Simulation summary

Calculations on CdGeS2 in Pm with DFT (PBE) yield a mean atomic volume of 21.1 Å³ per atom. Calculations on Fe substituting for Hf in BaHfO2S in P4mm (1 in 8) with r2SCAN meta-GGA yield a substitution energy E_sub of 7.62 eV. Calculations on a thin film exposing the (110) face of zinc selenide (ZnSe) (about 8 Å thick, with Te for the outermost Se) with HSE06 hybrid DFT yield a calculated band-gap energy of 2.61 eV. Calculations on the neutral Cu_W defect in Ti-W-Cu compound TiWCu in P3m1, no. 156 (27-atom cell, from the pure elements) with DFT (PBEsol) (remark: doubtful: it includes the strain energy of another functional's geometry) yield an energy of formation of -0.21 eV. Calculations on a two-dimensional (2D) nanosheet of tungsten tantalum molybdenum selenide (W2TaMoSe8) with DFT (PBE) yield a calculated band-gap energy of 0.00 eV. With DFT (PBEsol), we obtain for the (010) surface of SrCaPt2Cd in Imm2 (11.7 Å film) a near-Fermi-level density of states (DOS, window half-width ≈ 0.2 eV) of 0.426 states/eV per atom. With DFT-LDA, we obtain for the neutral V_N defect in Ti2CN in R-3m, no. 166 (28-atom cell) a near-Fermi-level density of states (DOS, window half-width ≈ 0.4 eV) of 0.295 states/eV per atom. Experiment gives TiNbCN (alloy, Fm-3m) a Young's modulus of 460 GPa (sound velocity). With PET-MAD-S 1.6 (machine-learned potential), we obtain for TiNbCN in P4/mmm a G_VRH of 163.0 GPa, an E_VRH of 402.5 GPa, a C11 of 451.0 GPa, a C12 of 193.2 GPa, a C13 of 100.1 GPa and a C33 of 586.7 GPa. With r2SCAN meta-GGA, we obtain for Re4Y2SiGeC2 in Amm2, no. 38 (remark: doubtful: the cell and its end members may not have kept one structure) an excess enthalpy over a mechanical mixture of Cmcm YRe2SiC and Cmcm YRe2GeC of -1.243 meV per atom. With DFT (PBEsol), we obtain for cadmium zinc oxide (Cd2Zn3O5) in Imm2, no. 44 a mean atomic volume of 13.4 Å³ per atom. Calculations on C substituting for N (next to 3 Hf) in Hf3Ge3N8 in R3 (6.25% C) with revTPSS (remark: doubtful) yield a total spin moment ms of the cell of 1 μB and a maximum site-projected spin moment of 0.259 μB. Calculations on HfZrGe2O8 in Pm with DFT (PBE) (remark: doubtful) yield a hole effective mass mh* harmonically averaged over directions of 3.156 m₀.